Simulation summary

crystal, space group, case, method, remark, highest Γ-point phonon frequency [cm-1], expt.
copper scandium oxide, "Pna2₁, #33", -, r²SCAN, without LO-TO splitting, 627, -
HfNi₂Si₂, "I4/mmm, #139", -, N12, without LO-TO splitting, 520, -
LaFe₂C₂, "I4/mmm, #139", +1.5% biaxial strain parallel to (001), GGA-PBEsol, without LO-TO splitting, 607, -
lanthanum fluoride selenide, "R3̄m, #166", -, r²SCAN, without LO-TO splitting, 371, -
Ga₂BSb₃, "Imm2, #44", -, r²SCAN, without LO-TO splitting, 538, -
LaZn₂GaAl, "Imm2, #44", -, MACE-MPA-0 (machine-learned potential), without LO-TO splitting, 249, -
Ge₂BiNbO₆, "R3, #146", -, rVV10, without LO-TO splitting, 658, -
Pt₃TeSSe₄, "P3m1, #156", +1% biaxial strain parallel to (0001), rVV10, without LO-TO splitting, 265, -
ScRhAu₂, "P4/mmm, #123", -, PET-OMat-S (machine-learned potential), without LO-TO splitting, 218, -
Cu6InGa, P-6m2, -, GGA-PBEsol, without LO-TO splitting, 237, -
Sr2Ca2Bi2S, I4/mmm, "-4.5% uniaxial strain along [001], other dimensions held", GGA-PBEsol, without LO-TO splitting, 395, -
As₃SbSe₂Te₄, "R3m, #160", -, r²SCAN+D3(BJ), without LO-TO splitting, 210, -
delafossite copper gallium oxide, -, -, r²SCAN, without LO-TO splitting, 726, "highest zone-centre phonon = 729 cm⁻¹ (rhombohedral delafossite, Raman spectroscopy)"
Sc₃Al₂N₅, "C2/m, #12", -, r²SCAN, without LO-TO splitting, 699, -
Cd₃ZnTe₃S, "Pmm2, #25", +2% uniaxial deformation along [001], Stillinger-Weber (force field), without LO-TO splitting, 392, -
SnGeSe₄, "C2/m, #12", "+1.5% equibiaxial strain in (100), other strain components zero", PET-OMAD-S+D3(BJ) (machine-learned potential), doubtful: it relaxed to a cell whose proportions differ from the given one's by over 8%; without LO-TO splitting, 245, -
Au₄Se₄Br₃F, "P1, #1", -, r²SCAN, without LO-TO splitting, 518, -
Zr₅Hg, "P4/mmm, #123", -, HSE, without LO-TO splitting, 190, -
tetragonal lead(II) oxide, -, -, optB88-vdW, without LO-TO splitting, 393, -
TiRh₂Pd, "P4/mmm, #123", -, HSE, without LO-TO splitting, 244, -
TiIr, "Pnma, #62", -, PET-OMat-S (machine-learned potential), without LO-TO splitting, 309, -
TaNi, "P4/mmm, #123", in the TaPt lattice, GGA-PBEsol, without LO-TO splitting, 139, -
ScSeCl, Pmmn, -, r²SCAN+D3(BJ), without LO-TO splitting, 325, -
PbSnSSe, "R3̄m, #166", "-3% equibiaxial strain in (0001), other strain components zero", PET-MAD-S 1.6 (machine-learned potential), without LO-TO splitting, 240, -